Calculations on In2GaAlSe6 in Cm with PBE yield a computed band gap of 0.5 eV.

With PET-OMat-S (machine-learned potential), we obtain for PbLi2Sn in Fm-3m (remark: without LO-TO splitting) a highest zone-center phonon frequency of 256 cm⁻¹.

Calculations on BaCrSb2 in I4/mmm (+1.6% uniaxial strain along [001]) with PBEsol yield a volume of 29 Å³ per atom.

With PBE+D3(BJ)+SOC, we obtain for cesium iodide (CsI) in Fm-3m a computed band gap of 3.7 eV. As measured, CsI (B2 (CsCl type), Pm-3m) has a band gap of 6.4 eV (at zero pressure).

With SCAN, we obtain for ScIn3B2N6 in Cm a hole mass (harmonic mean over directions) of 0.360 m_e.

With r2SCAN, we obtain for orthorhombic barium titanate a formation energy of -3.5 eV per atom. Experimentally, BaTiO3 (P4mm) has a formation enthalpy of -1660 kJ/mol (298 K, Barin's thermochemical tables).

Calculations on Pb5SSe2Te2 in R3m (biaxial ε∥ = +1.2%, (0001) plane) with PET-OMat-S (machine-learned potential) yield an energy relative to the unstrained cell of 1.704 meV/atom and a mean in-plane stress, positive in tension of 0.683 GPa.

With PBEsol, we obtain for Zn3S2Se in P3m1 (biaxial ε∥ = +2.4%, (0001) plane) a strain normal to the (0001) plane of -1.511 %.